- Li3AgCl3Br (I4mm), (100) surface, 10.3 Å film: DFT-PBE calculated minimum direct band gap 3.338 eV
- hafnium tin sulfide HfSnS4 (P2/m): HSEsol calculated minimum direct band gap 1.548 eV
- Si (C2/m), (001) face, 7.9 Å film, hydrogen-capped: TPSS calculated minimum direct band gap 1.339 eV [expt.: bulk Si (diamond, Fd-3m): smallest direct gap 3.35 eV (0 K, at zone centre)]
- SnSi2Ge3 (I-4m2), (100) face, 6.1 Å film, hydrogen-capped: DFT-PBEsol calculated minimum direct band gap 0.988 eV
- LaSi2NbO8 (I-4m2), (100) surface, 3.4 Å film: DFT-PBEsol calculated minimum direct band gap 1.425 eV
- indium aluminum phosphide In4AlP5 (I-4): PBE+D3(BJ) calculated minimum direct band gap 0.892 eV [expt.: Al0.2In0.8P (P63mc): band gap 1.8 eV (nanostructure, 300 K, broad cathodoluminescence peak assigned to the shell)]
- cadmium sulfide CdS, slab cut parallel to the (11-20) plane, about 8 Å thick: HSE06@PBE calculated minimum direct band gap 2.687 eV
- indium gallium phosphide InGaP2 (P3m1): DFT-PBEsol calculated minimum direct band gap 0.608 eV [expt.: Ga0.5In0.5P (alloy, F-43m): band gap 1.9 eV (298 K, direct, disordered, lattice-matched to GaAs, spectroscopic ellipsometry)]
- MgTa2O6 (P42/mnm), (001) surface, 9.3 Å film: HSE06@PBE calculated minimum direct band gap 4.613 eV [expt.: bulk MgTa2O6 (P42/mnm): band gap 4.28 eV (absorption edge in optical transmission)]
- In2SeS (Cm): DFT (LDA) calculated minimum direct band gap 0.235 eV
- Li2O (Fm-3m), (111) surface, 5.3 Å film: RPBE (remark: doubtful) calculated minimum direct band gap 3.425 eV
- molybdenum tungsten telluride MoWTe4 (C2/m), 2D slab, 1 layer: PBE0@PBE calculated minimum direct band gap 2.159 eV
- 2H-SiGe, (10-10) face, 16.9 Å film, hydrogen-capped: HSE06@PBE calculated minimum direct band gap 1.262 eV
- In2GaP3 (I-4m2), (100) surface, 6.1 Å film: PBE+D3(BJ) calculated minimum direct band gap 0.945 eV
- MgZn2O3 (Imm2), (010) surface, 19.4 Å film: DFT (r2SCAN) calculated minimum direct band gap 2.077 eV [expt.: MgZn2O3 (alloy, P63mc): band gap 3.99 eV (film, optical transmission)]
- MoSTe (R3m), 2D slab, 1 layer: HSE06@PBE calculated minimum direct band gap 2.099 eV
- Sr2PbO4-type Cd2SnO4, (010) face, 10.0 Å film: DFT-PBEsol calculated minimum direct band gap 0.685 eV
- PNbS4 (I-4), (100) face, 5.6 Å film: DFT (r2SCAN) (remark: doubtful: the cells may differ in a second way, such as a distortion that only some of them made, so their differences needn't come from the stated change) calculated minimum direct band gap 1.543 eV
- Sb4S3Se3 (P2/m), sheet, 1 layer: HSE06@PBE calculated minimum direct band gap 1.194 eV [expt.: Sb4S3Se3 (alloy, Pnma): band gap 1.33 eV (nanostructure, optical absorption)]
- cubic BAs, (110) face, 10.1 Å film: HSE06@PBE calculated minimum direct band gap 2.441 eV [expt.: bulk BAs (F-43m): smallest direct gap 4.12 eV (298 K, ellipsometry)]
- magnesium titanium oxide MgTiO3 (C2/m): DFT-PBEsol calculated minimum direct band gap 2.825 eV [expt.: MgTiO3 (R-3): band gap 3.7 eV (298 K)]
- GaAsP2Se6 (R3), 2D slab, 2 layers: PBE+rVV10L calculated minimum direct band gap 0.968 eV
- zinc-blende AlAs (F-43m), (110) surface, 4.1 Å film: hybrid DFT (HSE06) calculated minimum direct band gap 2.902 eV [expt.: bulk AlAs (F-43m): smallest direct gap 3.0 eV (298 K)]
- NaCl-type BaO, (001) face, 16.8 Å film: DFT-PBEsol calculated minimum direct band gap 2.074 eV [expt.: bulk BaO (NaCl type, Fm-3m): smallest direct gap 3.98 eV (single crystal, 2 K, direct gap at X point)]